Calculated properties

trigonal CoZn$_5$O$_6$ (space group P3m1) ((0001) in-plane biaxial strain of +2%, no out-of-plane cell relaxation) was studied in GGA-PBE, where its magnetic moment equals 0.25 μB per atom.
As measured, In2O3 (R-3c) has a volume of 12.61 Å³/atom (diffraction). Rh2O3(II)-type In$_2$O$_3$ was studied in r²SCAN, where its volume equals 12.3 Å³ per atom.
Within GGA-PBEsol, NbCoCu (space group Imma) (+1.6% biaxial strain in the (001) plane, other dimensions held) is found to have a mean distance to the nearest neighbour of 2.525 Å, a shortest distance from Cu to its first shell of neighbours of 2.377 Å and a longest distance from Cu to its first shell of neighbours of 2.404 Å.
Within MEAM (force field), orthorhombic Fe$_2$CoNi (space group Pmma) ((010) in-plane biaxial strain of +3%, no out-of-plane cell relaxation) is found to have an energy relative to the unstrained cell of 25.45 meV/atom and a mean in-plane stress, positive in tension of 10.75 GPa.
WC-type NbN ((10$\bar{1}$0)-plane biaxial strain: -0.8%) was studied in WC, where its density of states within about 0.2 eV of the Fermi level equals 0.119 states/eV per atom.
Within r²SCAN, Mg3Pb5S7Se (space group R3m) (remark: doubtful: the gap is so narrow that the bands may be inverted) is found to have an electron effective mass of 0.45 electron masses.
Within r²SCAN, L1₀-ordered AgAu (+2% uniaxial strain parallel to [100]) is found to have a density of states within about 0.2 eV of the Fermi level of 0.273 states/eV per atom, a mean Fermi velocity of 13.08 10⁵ m/s, an energy relative to the unstrained cell of 1.096 meV/atom and a uniaxial stress, positive in tension of 1.016 GPa.
orthorhombic SnSi$_2$Ge$_3$ (space group Imm2) was studied in GGA-PBE, where its formation energy equals 0.05 eV per atom.
cubic ZnInGe (space group F$\bar{4}$3m) was studied in GGA-PBE, where its lowest optical phonon at the zone centre (negative if imaginary) equals 74.78 cm⁻¹.
rhombohedral RhCo (space group R$\bar{3}$m) was studied in GGA-PBEsol, where its magnetic moment equals 1.14 μB per atom.
rhombohedral TaNbCN (space group R3m) was studied in PET-OMat-S (machine-learned potential), where its volume equals 11.2 Å³ per atom.
FeNi3B4 (space group Cm) (+1.5% shear strain between [010] and [001]) was studied in GGA-PBEsol, where its mean distance to the nearest neighbour equals 1.930 Å, its shortest distance from Fe to its first shell of neighbours equals 2.048 Å and its longest distance from Fe to its first shell of neighbours equals 2.146 Å.
Within WC, a two-dimensional structure of GeSc$_2$Te$_4$ (+0.8% uniaxial strain along the shortest lattice vector) is found to have a calculated band gap of 0.79 eV.
Within GGA-PBEsol, trigonal InGaAlN$_3$ (space group P3m1) is found to have a volume of 12.4 Å³ per atom.
Experiment gives BN (hexagonal (layered), P63/mmc) a smallest direct gap of 6.42 eV (film, 300 K, photocurrent excitation spectroscopy). Within HSE06@PBE, rock-salt BN is found to have a calculated smallest direct gap of 7.330 eV.
InGaAl2Se6 (space group Pm) (+4.5% shear strain between [001] and [010]) was studied in GLLB-SC, where its hole mass (harmonic mean over directions) equals 0.817 m_e.